At the OFR2 level, LaZrZn6 [P-6m2] shows a density of states within about 0.2 eV of the Fermi energy of 0.520 states/eV per atom. According to r²SCAN, BaPt2Zn2 [I4/mmm, #139] (+1.12% shear deformation between [100] and [001]) has a density of states within about 0.2 eV of the Fermi energy of 0.339 states/eV per atom, an E_strained − E_unstrained of 0.319 meV per atom and a shear stress of 0.429 GPa. At the GGA-PBEsol level, BaSiP2O8 [C2/m] (at 1.5 GPa) shows a lowest optical phonon frequency at Γ (imaginary shown as negative) of 87.78 cm-1, an average high-frequency dielectric constant of 2.932 and a long-wavelength refractive index n_∞ averaged over polarisation directions of 1.712. According to LDA, Li3GaI4 [I4/mmm, #139] has a bulk elastic modulus of 25 GPa. At the GGA-PBEsol level, TaCoRh2 [P4/mmm, #123] shows an atomic volume of 13.4 A^3/atom. At the rSCAN level, LiGaS2 [P-4m2] (remark: doubtful) shows a directional harmonic mean hole mass ⟨1/m_h*⟩⁻¹ of 0.708 m_e. According to GGA-PBEsol, YCo2Si2 [I4/mmm, #139] has a resistivity ρ at 300 K of 13.8 micro-ohm cm. According to PET-MAD-S 1.6 (machine-learned potential), Ba3Hf2TiP6 [C2/m, #12] has a VRH shear modulus G of 50.32 GPa, a Hill Young's modulus E_H of 123.3 GPa, a largest normal-mode wavenumber at the simulation cell's Brillouin-zone center of 334.2 cm-1, an energy relative to the composition-weighted average of BaTiP2 and BaHfP2 in their R-3m forms of 3.890 meV per atom, a Poisson's ratio (Voigt–Reuss–Hill average) of 0.225 and a v_L (polycrystal) of 4.951 km s⁻¹. At the r²SCAN level, CuSn2 [Fm-3m, #225] (at the lattice parameters of IrSn2) shows a lowest optical phonon frequency at Γ (imaginary shown as negative) of 120.1 cm-1. According to MACE-MPA-0+D3(BJ) (machine-learned potential), beta-mercury(II) iodide (under 0.5 GPa pressure) has an atomic volume of 36.3 A^3/atom. When HgI2 (Cmc21) at ambient pressure is measured, the volume is 40.75 Å³/atom (diffraction). At the GAM level, Ga2Te2S [Cc, #9] shows an effective mass of electrons of 0.42 m_e. At the r²SCAN level, Al5As2Sb3 [R-3m, #166] (ε_biax = -3% in the (11-20) plane) (remark: without LO-TO splitting) shows a maximum zone-center phonon frequency (no LO-TO splitting) of 301 cm-1.